Computed values

Pb6CdSTe6 (space group #160) (+1.5% biaxial strain in the (0001) plane) was studied in hybrid DFT (HSE06), where its theoretical smallest direct gap equals 1.004 eV, its energy relative to the unstrained cell equals 3.000 meV/atom and its mean in-plane stress, positive in tension equals 0.974 GPa.
Within DFT (PBEsol), Cd2GeS4 (space group #121) (on the lattice of Co2GeS4) is found to have a theoretical smallest direct gap of 0.912 eV.
AlVO4 (space group #12) was studied in evGW0@r2SCAN, where its theoretical smallest direct gap equals 4.899 eV.
Cs4Au2PBi (space group Amm2) was studied in hybrid DFT (HSE06), where its theoretical smallest direct gap equals 1.587 eV.
CdZn7S6Se2 (space group P3m1) was studied in DD-RSH-CAM, where its theoretical smallest direct gap equals 3.127 eV.
When Al2Te3 (hexagonal, P63mc) is measured, the band gap is 2.2 eV. Within DFT (LDA), Al2Te3 (space group #44) is found to have a theoretical smallest direct gap of 0.740 eV.
Within DD-r2SCANH, In2GaAlP4 (space group P3m1) (at 2 GPa) is found to have a theoretical smallest direct gap of 1.796 eV.
Within HISS, CdPb3S2Se2 (space group #25) (on the lattice of MgPb3S2Se2) is found to have a theoretical smallest direct gap of 0.706 eV.
CaPb2Te3 (space group #71) was studied in DFT (r2SCAN), where its theoretical smallest direct gap equals 1.696 eV.
BaZrPb2O6 (space group #99) was studied in hybrid DFT (HSE06), where its theoretical smallest direct gap equals 2.654 eV.
Al3PAs2 (space group #186) was studied in HSEsol, where its theoretical smallest direct gap equals 2.597 eV.
TaFe2Ga (space group Fm-3m) was studied in hybrid DFT (HSE06), where its theoretical smallest direct gap equals 1.797 eV.
Within DFT (r2SCAN), LaInCN2O2 (space group #156) is found to have a theoretical smallest direct gap of 2.967 eV.
Within DD-RSH-CAM+SOC, BaSnF6 (space group #166) (-1% uniaxial strain along [11-20]) is found to have a theoretical smallest direct gap of 11.87 eV.
In experiments on SrZnO2 (Pnma), the band gap is 3.95 eV (nanostructure, optical absorption edge). Within DFT (PBEsol), SrZnO2 (space group #166) is found to have a theoretical smallest direct gap of 3.024 eV.
MgAgCl3 (space group #148) was studied in hybrid DFT (HSE06), where its theoretical smallest direct gap equals 4.687 eV.
Within DD-RSH-CAM, CsAu2RhCl6 (space group #148) is found to have a theoretical smallest direct gap of 4.131 eV.
Within DFT (LDA), BaSrAsI (space group #160) (+0.8% biaxial strain in the (11-20) plane) is found to have a theoretical smallest direct gap of 1.097 eV.
Ba3Ti2O7 (space group #42) (at 2.5 GPa) was studied in hybrid DFT (HSE06), where its theoretical smallest direct gap equals 3.604 eV.
Within hybrid DFT (HSE06), ordered Sn0.75Ge0.25O2 (space group #115) (at 5 GPa) is found to have a theoretical smallest direct gap of 3.800 eV.
Sn5S2Se3 (space group I4/mmm) (on the lattice of Pb5S2Se3) was studied in r2SCAN50 (remark: doubtful: the cells may differ in a second way, such as a distortion that only some of them made, so their differences needn't come from the stated change), where its theoretical smallest direct gap equals 1.486 eV.
Mg2OS (space group #59) (at 6 GPa) was studied in PBEsol+D3, where its theoretical smallest direct gap equals 3.166 eV.
K2TeBr3Cl3 (space group #8) (on the lattice of Rb2TeBr3Cl3) was studied in hybrid DFT (HSE06), where its theoretical smallest direct gap equals 3.398 eV.
Within PBEsol+D3, RbLiZnO2 (space group #156) is found to have a theoretical smallest direct gap of 1.840 eV.
Within hybrid DFT (HSE06), Sr2NCl (space group #194) (on the lattice of Ca2NCl) is found to have a theoretical smallest direct gap of 2.657 eV.
HfTi3Si2C6 (space group #156) (-0.75% biaxial strain in the (0001) plane) was studied in GLLB-SC, where its theoretical smallest direct gap equals 1.653 eV.
Fr2BaSrF6 (space group Fm-3m) was studied in hybrid DFT (HSE06), where its theoretical smallest direct gap equals 7.438 eV.
BaCu2GeS3Se (space group #1) (+2% biaxial strain in the (100) plane, other dimensions held) was studied in r2SCAN0, where its theoretical smallest direct gap equals 2.927 eV.
Within evGW@r2SCAN, ScAsO4 (space group #88) is found to have a theoretical smallest direct gap of 7.606 eV.
Li2GaRhO4 (space group #10) was studied in DD-r2SCANH, where its theoretical smallest direct gap equals 4.270 eV.
Within hybrid DFT (HSE06), Rb2SICl3Br2 (space group #42) (on the lattice of Cs2SICl3Br2) is found to have a theoretical smallest direct gap of 2.506 eV.
Within HSE03, Al6P5As (space group #156) (at 1 GPa) is found to have a theoretical smallest direct gap of 2.814 eV.